DFT results

HSE predicts that Ba2CuFeO3S (P4/nmm) (-2.4% biaxial strain in the (100) plane) has a magnetic moment of 0.62 μB per atom.
GGA-PBEsol predicts that Au4CoGa (Cmmm) has a heat of formation of 0.02 eV atom⁻¹.
r²SCAN gives As2Cu2Sn (I-42d) a reflectance R at λ = 589 nm of 52.15 %, an index of refraction at 589 nm of 4.818, an extinction coefficient at 589 nm of 2.534, an index of refraction at 193 nm of 1.332 and an extinction coefficient at 193 nm of 2.483.
r²SCAN predicts that KScRu2O6 (P4/mmm) (at 6 GPa) has a near-Fermi-level density of states (DOS, window half-width ≈ 0.2 eV) of 0.503 states/eV per atom.
GFN1-xTB (tight binding) gives Sn4CSi3 (Amm2) (+1% biaxial strain in the (001) plane) a strain energy Es of 0.967 meV per atom and an avg. in-plane stress (+ = tension) of 0.684 GPa.
LDA gives HfMoS6Ta (R3) a near-Fermi-level density of states (DOS, window half-width ≈ 0.2 eV) of 0.542 states/eV per atom and a largest atomic spin magnetic moment of 0.000 μ_B.
HSE predicts that MgZn2O3 (P-3m1) has a calculated lowest direct bandgap of 3.321 eV. When MgZn2O3 (alloy, P63mc) is measured, the band gap is 3.99 eV (film, optical transmission).
r²SCAN gives Ag5Tl3 (C2/m) (remark: doubtful: the cells may differ in a second way, such as a distortion that only some of them made, so their differences needn't come from the stated change) an average distance from the Tl site to its 12 nearest neighbors of 3.179 angstrom.
PET-MAD-S 1.6 (machine-learned potential) predicts that ScAl6GaP8 (P3m1) (remark: without LO-TO splitting) has a highest phonon wavenumber at q = 0 (without LO–TO splitting) of 476 1/cm.
GGA-PBEsol predicts that CaHfO6Pb2 (P4mm) (remark: without LO-TO splitting) has a highest phonon wavenumber at q = 0 (without LO–TO splitting) of 724 1/cm.
r²SCAN predicts that HfZrSi2C4 (P3m1) (+1.5% biaxial strain in the (0001) plane) has a mean atomic volume of 13.5 Å^3/atom.
GGA-PBEsol predicts that LaCoSiP (P4/nmm) has a near-Fermi-level density of states (DOS, window half-width ≈ 0.2 eV) of 0.558 states/eV per atom, a near-EF spin polarization of 23.64 %, an arithmetic mean of the Voigt and Reuss shear moduli of 52.04 GPa, a Young's modulus E in the Hill approximation of 133.2 GPa, an elastic stiffness c11 of 178.7 GPa and an elastic stiffness c12 of 61.67 GPa.
LDA gives C17H13F3O5S (P-1) (at 2 GPa) a calculated lowest direct bandgap of 1.571 eV.
GGA-PBEsol gives CrRbTe2 (C2/c) (remark: doubtful: it relaxed to a cell whose proportions differ from the given one's by over 8%) a heat of formation of -0.34 eV atom⁻¹.
GGA-PBEsol predicts that Sc2Se5Sr2 (Ima2) has a mean atomic volume of 28.3 Å^3/atom.
PET-OMat-S (machine-learned potential) predicts that rock-salt cadmium oxide ((001)-plane biaxial strain: +2%) has a strain energy Es of 4.999 meV per atom and an avg. in-plane stress (+ = tension) of 2.831 GPa.
HSE gives zinc peroxide (Pa-3) (-1.5% [111] uniaxial strain) a mean atomic volume of 9.7 Å^3/atom.
r²SCAN gives Fe2S2Tl (I4/mmm) a heat of formation of -0.28 eV atom⁻¹.
r²SCAN predicts that AlAuTi (P6_3/mmc) ((10-10)-plane biaxial strain: -1.5%) has a near-Fermi-level density of states (DOS, window half-width ≈ 0.2 eV) of 0.837 states/eV per atom, a strain energy Es of 5.473 meV per atom and an avg. in-plane stress (+ = tension) of -3.785 GPa.
HSE gives Cd3GeO4 (P1) a calculated band-gap energy of 2.26 eV.
SevenNet-l3i5 (machine-learned potential) predicts that BaAg2Ge3 (P6/mmm) has an elastic stiffness c44 of 1.93 GPa, a VRH Poisson's ratio of 0.461, a polycrystalline longitudinal elastic wave velocity vl of 3.037 km/s, a polycrystalline transverse sound velocity of 0.819 km/s and a ΘD (elastic) of 98.07 K.
HSE gives CdMgSe3Zn (P6_3mc) a heat of formation of -0.99 eV atom⁻¹.
GGA-PBEsol gives Co2Fe2Si (R-3m) an arithmetic mean of the Voigt and Reuss shear moduli of 109.4 GPa, a Young's modulus E in the Hill approximation of 283.1 GPa, an elastic stiffness c11 of 424.2 GPa, an elastic stiffness c12 of 160.0 GPa, an elastic stiffness c13 of 115.8 GPa and an elastic stiffness c33 of 427.4 GPa.
r²SCAN gives AlCd3Pd4 (I4/mmm) a mean atomic volume of 16.3 Å^3/atom.
PET-OMat-S (machine-learned potential) gives B4Lu2Pd5 (Fmmm) a heat of formation of -0.39 eV atom⁻¹.
GGA-PBEsol predicts that CuInMgTe3 (Cm) has a polycrystalline transverse sound velocity of 1.773 km/s and a ΘD (elastic) of 188.9 K.
PET-OMat-S (machine-learned potential) predicts that HfMn2Ni9 (P4/mmm) (+1.5% uniaxial strain along [100]) has a mean atomic volume of 11.9 Å^3/atom.
GGA-PBEsol gives In3P2Sb (I4/mmm) (at p = 3 GPa) a near-Fermi-level density of states (DOS, window half-width ≈ 0.2 eV) of 0.480 states/eV per atom.
rev-vdW-DF2 gives AlSI (P21/m) a bulk modulus B of 15 GPa.
HSEsol gives Al5Mn2Mo (I4/mmm) (-1.5% [100] uniaxial strain) a magnetic moment of 0.83 μB per atom.
TASK gives C38-type manganese aluminum germanide a near-Fermi-level density of states (DOS, window half-width ≈ 0.2 eV) of 0.412 states/eV per atom, a near-EF spin polarization of -28.31 % and a largest atomic spin magnetic moment of 3.152 μ_B. In the lab, it shows an ordered moment of 1.4 μB (powder, for Mn, neutron diffraction).
HSE predicts that C3N3Nb5W (P3m1) has a calculated band-gap energy of 0.00 eV.